Calculated properties

| compound | symmetry | system | method | volume [Å³/atom] | expt. |
|---|---|---|---|---|---|
| tin triphosphide (SnP3) | R-3m, No. 166 | +4.5% strain applied along the [0001] axis | DFT-r2SCAN | 21.8 | unstrained SnP3 (R-3m): volume 20.65 Å³/atom (diffraction) |